Simulation summary

ordered InSe$_{0.75}$S$_{0.25}$ (P-3m1), P-3m1 ordering, 17% unlike pairs | PET-OMAD-S+D3(BJ) (machine-learned potential) | bulk modulus: 36 GPa
Tl$_{2}$MnNb$_{6}$O$_{18}$ (P-3m1) | r2SCAN | net moment: 0.11 μB/atom
LiLaCrO$_{4}$ (P4/nmm) | PBE+U | largest spin moment on one atom: 2.020 μB
PdNb2S6, sheet, +2.4% biaxial strain in its plane | PBE | density of states within about 0.2 eV of the Fermi level: 0.137 states/eV per atom | energy relative to the unstrained cell: 11.31 meV/atom | mean in-plane stress, positive in tension: 2.347 N/m
Co$_{2}$PtNi (C2/m), biaxially strained by +3.6% in the (001) plane | PBEsol | longest distance from Co to its first shell of neighbours: 2.686 Å | strain normal to the (001) plane: -3.629 %
VWMoSi6 (Fmm2) | AM05 (remark: doubtful: it includes the strain energy of another functional's geometry) | energy of formation: -0.58 eV/atom
In5GaAs6 (Cm), +3% shear strain between [001] and [010] | PBE | energy relative to the unstrained cell: 2.242 meV/atom | shear stress: 0.866 GPa
γ′-Fe$_{3}$NiN | MACE-MPA-0 (machine-learned potential) | shear modulus (Hill average): 93.05 GPa | Young's modulus (Hill average): 242.8 GPa | elastic constant C11: 330.1 GPa | elastic constant C12: 145.8 GPa | elastic constant C44: 93.66 GPa | Poisson's ratio (Hill average): 0.305
InAlO$_{3}$ (R3c), +1% biaxial (11-20) strain at constant perpendicular cell length | BLYP+D3 | calculated band gap: 2.47 eV
Sr$_{2}$BiTaO$_{6}$ (Amm2), +2% biaxial (010) strain at constant perpendicular cell length | PBE | calculated smallest direct gap: 1.619 eV
L11 PtPd (R-3m), biaxially strained by -2% in the (0001) plane | PBE | volume: 15.2 Å³/atom
ordered Mg$_{0.75}$Cd$_{0.125}$Zn$_{0.125}$O (P4/mmm), biaxially strained by +0.75% in the (001) plane | PBE | lattice constant a: 4.396 Å | lattice constant c: 8.627 Å | density: 4.497 g/cm³ | mean distance to the nearest neighbour: 2.117 Å | shortest distance from O to its first shell of neighbours: 2.012 Å | longest distance from O to its first shell of neighbours: 2.302 Å
ordered Mg$_{0.5}$Cd$_{0.5}$WO$_{3}$ (Pmn2$_{1}$) | PBEsol | density: 9.216 g/cm³ | mean distance to the nearest neighbour: 2.022 Å | lattice constant a: 7.204 Å | lattice constant b: 5.430 Å | lattice constant c: 5.531 Å | mean distance from the W site to its 6 nearest neighbours: 2.016 Å
ZrNbMo$_{2}$Si$_{4}$ (Pmmm) | PBEsol | volume: 15.3 Å³/atom
ordered Ge$_{0.5}$Si$_{2.5}$N$_{4}$ (Pm), biaxially strained by +1.5% in the (001) plane | MACE-MPA-0 (machine-learned potential) | energy relative to the unstrained cell: 6.479 meV/atom | mean in-plane stress, positive in tension: 6.164 GPa
ZrPCl (P-4m2) | vdW-DF-cx | volume: 21.2 Å³/atom
vanadium(IV) selenide (VSe$_{2}$) (P-3m1) | r2SCAN+rVV10 (remark: not the ground state; doubtful) | volume: 20.6 Å³/atom
InVC$_{2}$ (P6$_{3}$mc) | PBE (remark: without LO-TO splitting) | top optical phonon: 880 cm-1
Pt$_{5}$Ni$_{3}$Ge$_{2}$Si$_{6}$ (Pm), ε_[100] = +2.25%, uniaxial | vdW-DF | density of states within about 0.4 eV of the Fermi level: 0.308 states/eV per atom
Cd$_{2}$PCl (P3m1) | PBEsol | volume: 27.3 Å³/atom
NbW$_{2}$MoS$_{8}$ (P3m1), biaxially strained by -3% in the (0001) plane | PBE+D3(BJ) | volume: 16.7 Å³/atom
HfSn$_{3}$O$_{8}$ (Cmmm), at a pressure of 3 GPa | HSE06@PBE | calculated band gap: 2.57 eV
ilmenite-type sodium metaniobate (R-3) | r2SCAN | calculated smallest direct gap: 4.581 eV; vs experiment: NaNbO3 (Pbcm): smallest direct gap = 4.45 eV (295 K, spectroscopic ellipsometry)
SrAuBi (P6$_{3}$/mmc) | PBE | volume: 30.8 Å³/atom; vs experiment: volume = 28.80 Å³/atom (diffraction)
ThAu$_{2}$ (P6/mmm), at a pressure of 3 GPa | r2SCAN | lowest optical phonon at the zone centre (negative if imaginary): 66.28 cm⁻¹
TaW$_{3}$Ag (Cm), ε_[001] = -1%, uniaxial | PBEsol | energy relative to the unstrained cell: 1.961 meV/atom | uniaxial stress, positive in tension: -3.776 GPa
ordered In$_{0.5}$Al$_{0.5}$N (C2/m) | vdW-DF-cx | calculated smallest direct gap: 1.733 eV; vs experiment: In0.5Al0.5N (alloy, wurtzite, P63mc): optical gap = 2.56 eV (film, sputtered on sapphire, degenerate n-type 10^20-10^21 cm-3, Burstein-Moss shifted)
titanium(IV) oxide (TiO$_{2}$) (P3$_{2}$21), +1.6% biaxial (0001) strain at constant perpendicular cell length | PET-OMAD-S (machine-learned potential) | energy relative to the unstrained cell: 4.746 meV/atom | mean in-plane stress, positive in tension: 2.409 GPa
AgAl (R-3m), biaxially strained by -1.2% in the (0001) plane | LDA | calculated band gap: 0.00 eV
TaSe2, sheet, +1.5% uniaxial strain along a shortest lattice vector | LDA (remark: without LO-TO splitting) | top optical phonon: 258 cm-1
SnHfS$_{4}$ (Cmmm) | PBE | density of states within about 0.2 eV of the Fermi level: 0.063 states/eV per atom
beta-indium(II) selenide | PET-OMAD-S+D3(BJ) (machine-learned potential) | shear modulus (Hill average): 13.61 GPa | Young's modulus (Hill average): 35.94 GPa | elastic constant C11: 63.94 GPa | elastic constant C12: 24.61 GPa | elastic constant C13: 17.12 GPa | elastic constant C33: 56.64 GPa